Calculated properties

orthorhombic IrVCrC2 (Pnnm) | DFT (PBE) | volume per atom: 10.1 Å^3/atom
hcp copper (P63/mmc), +2.4% equibiaxial strain in (11-20), other strain components zero | WC | D(E) averaged from about 0.2 eV below to about 0.2 eV above EF: 0.335 states/eV per atom | Fermi-surface average of vF: 9.576 10⁵ m/s | average in-plane normal stress (+ tensile, − compressive): 7.565 GPa
monoclinic Zn2HgBeTe4 (Pm) | MACE-MPA-0 (machine-learned potential) | volume per atom: 29.6 Å^3/atom
trigonal ordered Cd0.5Zn0.5S (P3m1), P3m1-ordered, unlike-pair fraction 12% | DFT (PBEsol) (remark: doubtful: it includes the strain energy of another functional's geometry) | energy relative to the P3m1 ordering with 25% unlike pairs: -0.032 meV per atom
tetragonal ordered Zr0.5Ti0.5O2 (P-4m2) | DFT (PBEsol) | computed band gap: 2.35 eV; vs experiment: Zr0.5Ti0.5O2 (alloy, Pbcn): band gap = 3.65 eV (diffuse reflectance at room temperature)
wurtzite zinc selenide | DFT (PBE) | volume per atom: 23.6 Å^3/atom; vs experiment: volume = 22.39 Å³/atom (diffraction)
SnSiO4 (P-6m2), on the lattice of GeSiO4 | DFT (PBEsol) (remark: doubtful) | mh* (harmonic average over directions): 6.429 m_0
orthorhombic ordered W0.25Mo0.75S2 (Pmm2), +3% equibiaxial strain in (010), other strain components zero | DFT-LDA | computed smallest valence-to-conduction band gap at the same k-point: 1.043 eV
MgZnO2 (R-3m), +2.4% uniaxial strain along [0001] | MACE-MPA-0 (machine-learned potential) | volume per atom: 10.0 Å^3/atom
tetragonal calcium zirconate (CaZrO3) (P4mm) | HSE06@PBE | computed band gap: 5.23 eV
FePtNi6 (P4/mmm) | SevenNet-l3i5 (machine-learned potential) | Voigt–Reuss–Hill shear modulus: 80.98 GPa | Young's modulus (Voigt–Reuss–Hill average): 216.7 GPa | second-order elastic constant C11: 289.3 GPa | second-order elastic constant C12: 191.9 GPa | second-order elastic constant C13: 187.8 GPa | second-order elastic constant C33: 293.6 GPa
rhombohedral MoTiLi2O6 (R3) | CHGNet 0.3.0 (machine-learned potential) | volume per atom: 11.0 Å^3/atom
Sn8S2Se3Te3 (Pmm2) | DFT (PBEsol) (remark: doubtful: it includes the strain energy of another functional's geometry) | enthalpy of formation: -0.33 eV atom⁻¹
rhombohedral sodium niobate (NaNbO3) (R3m), +2.4% equibiaxial strain in (0001), other strain components zero | PBE0 | computed band gap: 4.68 eV; vs experiment: unstrained NaNbO3 (perovskite, Pbcm): band gap = 3.3 eV
rhombohedral AlGa2InSe6 (R3) | optB88-vdW (remark: doubtful: the k-mesh, or the interpolation on it, may be too coarse) | D(E) averaged from about 0.2 eV below to about 0.2 eV above EF: 0.023 states/eV per atom
cubic NiCdAg3Se4 (P-43m), [001] axis strained uniaxially by +1% | DFT (PBE) | D_calc: 5.887 g/cm3 | ⟨dNN⟩: 2.566 Å | shortest bond length from Se to its first coordination sphere: 2.498 Å | d_max from Se to its first coordination shell: 2.797 Å | average strain perpendicular to the loading direction: -0.432 %